Calculated properties

AuAg2CuIn in R3m, rhombohedral by revTPSS (remark: doubtful) → density of states within about 0.2 eV of the Fermi level 0.269 states/eV per atom
thallium antimony ditelluride in R-3m, rhombohedral by PBEsol → volume 32.7 Å³ per atom [measured: volume = 32.93 Å³/atom (diffraction)]
CuPt-ordered InAlP2, (0001) biaxial strain, ε = -3% by PBEsol+D3(BJ) → energy relative to the unstrained cell 21.96 meV/atom, mean in-plane stress, positive in tension -5.314 GPa
Cs3Tl2Cl5 in P4/mmm, tetragonal by PET-MAD-S 1.6 (machine-learned potential) (remark: without LO-TO splitting) → highest zone-center phonon frequency 168 cm⁻¹
Ge2BiSb3Te8 in Pm, +6.75% shear strain between [100] and [010] by PBEsol → energy relative to the unstrained cell 8.096 meV/atom, shear stress 0.764 GPa
GeSiO4 in P321, trigonal, (0001) biaxial strain, ε = -0.8% by r2SCAN → strain normal to the (0001) plane 0.231 %
Ni3Ag3Sn2 in Pmm2, orthorhombic by MACE-MPA-0 (machine-learned potential) → shear modulus (Hill average) 29.82 GPa, Young's modulus (Hill average) 81.33 GPa, Poisson's ratio (Hill average) 0.364, longitudinal speed of sound in a polycrystal 3.829 km/s, transverse speed of sound in a polycrystal 1.773 km/s, elastic Debye temperature 235.3 K
Chevrel-phase Mo6SnS8 by PBE → computed band gap 0.00 eV [measured: band gap = 0 eV (a metal, no gap)]
SrSn3Te4 in Pm-3m, cubic by SevenNet-0 (machine-learned potential) → bulk modulus 38 GPa
In2NBr in R3m, rhombohedral by PET-OMAD-S+D3(BJ) (machine-learned potential) → lowest optical phonon at the zone centre (negative if imaginary) -28.75 cm⁻¹
TaMoCo6 in P-6m2, hexagonal by PBEsol → volume 11.3 Å³ per atom
Mg4HfSiO8 in C2/m, monoclinic, at a pressure of 12 GPa by r2SCAN → lattice constant a 10.08 Å, lattice constant b 5.766 Å, lattice constant c 5.861 Å, density 5.147 g/cm³, mean distance to the nearest neighbour 1.865 Å, shortest distance from Si to its first shell of neighbours 1.771 Å